Simulation summary

* NbVO5 (space group Cm), ε_biax = -3.6% in the (001) plane, all other strains zero: RPBE hole effective mass (harmonic mean over directions) 2.011 m₀
* CdPbO2 (space group P4mm): MACE-MPA-0+D3(BJ) (machine-learned potential) minimum optical phonon frequency ω_min at the Γ point (imaginary modes negative) 85.72 cm-1
* MnPtNi2 (space group Pmmm), uniaxial strain ε = +1% along [001]: WC net magnetic moment μ 1.2 μB/atom
* AlB2-type TiB2: PBE V/N 9 A^3/atom [lab value: volume 8.55 Å³/atom (diffraction)]
* Ga7Te10 (space group R32), under 8 GPa pressure: LDA electron effective mass 0.29 m₀
* Bi5SbTe9, sheet, in-plane strain: +1%, biaxial: HSEsol ionization potential (IP) 5.7 eV
* 4H-SiC (space group P63mc), biaxially strained by +1.5% in the (0001) plane: PBE ε_⊥ (normal to the (0001) plane) -0.273 %
* RuO4 (space group C2/c): r²SCAN+D3(BJ) V/N 15 A^3/atom
* ScBa2NbO6 (space group P4/mmm): PBE E_f -3.1 eV per atom
* Ti2Zr2MoC5 (space group R3m), biaxially strained by +1.5% in the (0001) plane: MACE-MPA-0 (machine-learned potential) V/N 12 A^3/atom
* NbTa2O6 (space group P-3m1), biaxially strained by -1.2% in the (0001) plane: PBE ε_⊥ (normal to the (0001) plane) 1.858 %
* Sn4S5SeTe2 (space group Cm): PBEsol E_f -0.3 eV per atom
* TiCuAl2 (space group Imm2): PET-OMat-S (machine-learned potential) bulk elastic modulus 103 GPa
* Pt7Ni (space group P2/m): MACE-MPA-0 (machine-learned potential) minimum optical phonon frequency ω_min at the Γ point (imaginary modes negative) 50.02 cm-1
* LaB6 (space group Pm-3m), sheared by +1.5% between the [110] and [001] axes: PBE mean nearest-neighbor separation 1.855 Å, distance from boron to the closest atom in its first coordination shell 1.659 Å, longest B–X distance (X = first-shell neighbor) 1.765 Å
* HfTa2WC4 (space group R3m): r2SCAN V/N 11 A^3/atom
* Hf2ZrTaSi4 (space group Pmm2): PBEsol density of electronic states g(E) within roughly 0.2 eV on either side of the Fermi level 0.447 states/eV per atom
* Cu2CdPbO4 (space group P4mm): rev-vdW-DF2 unit-cell edge length a 3.901 Å, unit cell dimension c 7.698 Å, calculated density 7.239 g/cm3, mean nearest-neighbor separation 2.053 Å
* Sn2Pb3Si3 (space group P3m1), at 2 GPa: r2SCAN density of electronic states g(E) within roughly 0.2 eV on either side of the Fermi level 0.257 states/eV per atom
* ScIn2GaO6 (space group R3), uniaxial strain ε = -1.6% along [11-20]: LDA calculated band gap 2.6 eV
* beta-MnO2 (space group P42/mnm): PBEsol (remark: not the ground state) E_f -1.6 eV per atom [lab value: formation enthalpy -520.03 kJ/mol (pyrolusite, 298 K)]
* ScGaAl2N4 (space group P-42m), sheared by +2.25% between the [001] and [100] axes: LDA energy relative to the unstrained structure 2.006 meV atom⁻¹, tangential stress 2.523 GPa
* rock-salt NaF (space group Fm-3m): GW (G₀W₀@PBE) calculated smallest direct gap 10.41 eV [lab value: band gap 11.6 eV (NaCl structure)]
* Sb2S3 (space group C2/m), biaxially strained by +3% in the (001) plane: PBE+D3(BJ) (remark: without LO-TO splitting) highest phonon wavenumber at q = 0 (without LO–TO splitting) 312 cm-1
* Hg2SSe (space group P-4m2): AM05 calculated band gap 0.0 eV
* SrHfCu2Sb4 (space group P4mm), at 6 GPa: PW91 density of electronic states g(E) within roughly 0.2 eV on either side of the Fermi level 0.353 states/eV per atom
* Ni2GaAs (space group Pmn21), -1% uniaxial strain along [010]: PBE V/N 14 A^3/atom
* spinel CdLu2S4, using the MgLu2S4 cell parameters: PBEsol mean nearest-neighbor separation 2.536 Å, avg. NN distance at the Cd site (4 neighbors) 2.495 Å
* FeMn2Ni (space group P4/mmm): PBE (remark: not the ground state; doubtful) V/N 11 A^3/atom
* Ga2SeS, sheet: PBEsol unit-cell edge length a 3.669 Å, mean nearest-neighbor separation 2.407 Å, geometric thickness (center to center of the outermost atoms) 4.729 Å, distance from gallium to the closest atom in its first coordination shell 2.369 Å, longest Ga–X distance (X = first-shell neighbor) 2.446 Å
* Ga2AsCl (space group Pmn21), biaxially strained by -2% in the (001) plane: HSE06@PBE calculated smallest direct gap 1.952 eV
* W3TeO12 (space group Pmm2): r2SCAN E_f -1.9 eV per atom